orthorhombic PtTe5 (Cmmm), at 1.5 GPa by r²SCAN+rVV10 → cell volume per atom 28.5 Å³ per atom
tetragonal RhSn2 (I4/mcm), +1% biaxial strain in the (110) plane by MACE-MPA-0 (machine-learned potential) → strain energy per atom 2.540 meV atom⁻¹, mean in-plane normal stress in the tension-positive convention 1.973 GPa
K4H4Te3S (P1) by HSE06 (remark: doubtful: it includes the strain energy of another functional's geometry) → enthalpy of mixing ΔH_mix from the P1 end members KHTe and KHS 10.85 meV atom⁻¹
monoclinic CaMgPO4F (C2/c), +3.38% shear strain between [100] and [010] by revM11 → theoretical VBM–CBM gap 13.56 eV
trigonal Hf2ZrVN4 (P3m1) by GGA-PBEsol → cell volume per atom 10.8 Å³ per atom
monoclinic InSnBr3 (C2/m) by GGA-PBEsol → cell volume per atom 34.1 Å³ per atom
tetragonal ZrHfAg (P4/nmm) by SG4 → theoretical VBM–CBM gap 0.00 eV
rhombohedral Hf2Mn3Ga (R-3m) by HISS (remark: without LO-TO splitting) → ω_max(Γ) 340 cm⁻¹
orthorhombic PdNi3Si4 (Amm2), +1% biaxial strain in the (100) plane by HSE06 → theoretical VBM–CBM gap 0.00 eV
hexagonal ZrPdSn (P6_3mc) by r²SCAN → cell volume per atom 20.3 Å³ per atom [expt.: ZrPdSn (F-43m): volume 21.05 Å³/atom (diffraction)]
hexagonal SiSn (P6_3mc), -1.5% biaxial strain in the (0001) plane, other dimensions held by HSE06 → theoretical VBM–CBM gap 0.95 eV
tetragonal Al2AsSb (I-42d) by r²SCAN → harmonic mean of the directional hole effective masses 0.276 m₀